DFT results

PBEsol predicts that ZrPtNiGa [No. 187] has a resistivity at 300 K of 26.2 μΩ cm.
N12 gives rock salt tantalum monocarbide [No. 225] (+0.8% equibiaxial strain in (110)) a density of states within about 0.2 eV of the Fermi level of 0.308 states/eV per atom, a mean Fermi velocity of 9.573 10⁵ m/s, a Drude plasma energy (mean over directions) of 8.299 eV, a resistivity times mean free path, ρλ (mean over directions) of 6.977 10⁻¹⁶ Ω m², an energy relative to the unstrained cell of 2.764 meV/atom and a mean in-plane stress, positive in tension of 5.571 GPa. Experimentally, unstrained TaC (Fm-3m) has a plasma energy of 7.9 eV (fit to optical phase data).
HSE06 gives GaAl₅ [No. 187] (remark: doubtful: it includes the strain energy of another functional's geometry) an energy of formation of 0.06 eV per atom.
r2SCAN+D3(BJ) predicts that CsTaOI₃Br [No. 1] has a lowest optical phonon at the zone centre (negative if imaginary) of 37.76 cm⁻¹, a mean electronic relative permittivity of 4.633 and a long-wavelength refractive index (mean over directions) of 2.152.
LAK gives Sc2SnSb [R-3m] (on the lattice of Sc2SnAs) a density of states within about 0.2 eV of the Fermi level of 0.311 states/eV per atom and a mean Fermi velocity of 6.929 10⁵ m/s.
DD-RSH-CAM predicts that Ba2CdH6 [Fm-3m] (on the lattice of Ba2MgH6) has a computed smallest direct gap of 3.044 eV.
r2SCAN gives PbHg₄Te₃Se₂ [No. 12] a volume of 27.5 Å³ per atom.
DSH gives AgBa₂ReO₆ [No. 225] a computed band gap of 2.95 eV.
r2SCAN predicts that FeRh₄ [No. 87] (remark: not the ground state) has a net moment of 0.84 μB per atom.
HISS predicts that Sr₄GeTeI₂ [No. 10] (uniaxial strain ε = -3% along [100]) has a volume of 38.4 Å³ per atom.
PBE0 gives ordered AlP₀.₄As₀.₆ [No. 119] (+1% equibiaxial strain in (110)) a computed smallest direct gap of 2.888 eV.
r2SCAN predicts that ordered ZnSe₀.₅Te₀.₅ [No. 156] has a mean lattice thermal conductivity at 300 K of 11.02 W/(m K), a lattice thermal conductivity across the c axis at 300 K of 11.02 W/(m K), a lattice thermal conductivity along the c axis at 300 K of 11.02 W/(m K) and a mean lattice thermal conductivity at 300 K with a single isotope of each element of 11.57 W/(m K).
PBEsol predicts that InAlSTe [No. 6] has a hole mass (harmonic mean over directions) of 0.656 m_e, a shear modulus (Hill average) of 18.25 GPa, a Young's modulus (Hill average) of 45.11 GPa, a highest zone-centre vibration of the computed cell of 415.4 cm⁻¹, a Poisson's ratio (Hill average) of 0.236 and a longitudinal speed of sound in a polycrystal of 3.278 km/s.
PBEsol gives Ba₆In₄AsP₇ [No. 1] an energy of formation of -0.84 eV per atom.
HSE06 predicts that HfS [I41md] has a computed band gap of 0.31 eV.
PBEsol predicts that Ga₃AlSbP₂N [No. 25] has a bulk modulus of 83 GPa.